Formula  Space group  Case  experiment  Theory  Remark  Result
Pt$_3$Ag$_2$  -  (0001) surface slab, about 12 Å thick, with Ni for the outermost Pt  -  r2SCAN  -  electronic density of states near the Fermi level (within about 0.2 eV) 0.484 states/eV per atom; degree of spin polarisation around E$_F$ -33.14 %; highest spin moment of any atom 0.913 μB
Ge$_5$Si  P2$_1$  -  -  HSE06  -  calculated largest spacing between adjacent energy levels near the Fermi level 0.572 eV; calculated HOMO-LUMO gap 0.572 eV
GeSiC  P1  $\mathrm{As_{Ge}}$ (site 3 of 4), 1 in 8  -  HSE06  doubtful  ΔE$_{sub}$ 0.54 eV
UPtAl  P$\bar{6}$2m  -  ordered moment 1.18 μB (for U, 2 K, polarised neutron diffraction in 9.6 T)  LDA  -  electronic density of states near the Fermi level (within about 0.4 eV) 1.959 states/eV per atom; degree of spin polarisation around E$_F$ 58.18 %; highest spin moment of any atom 1.712 μB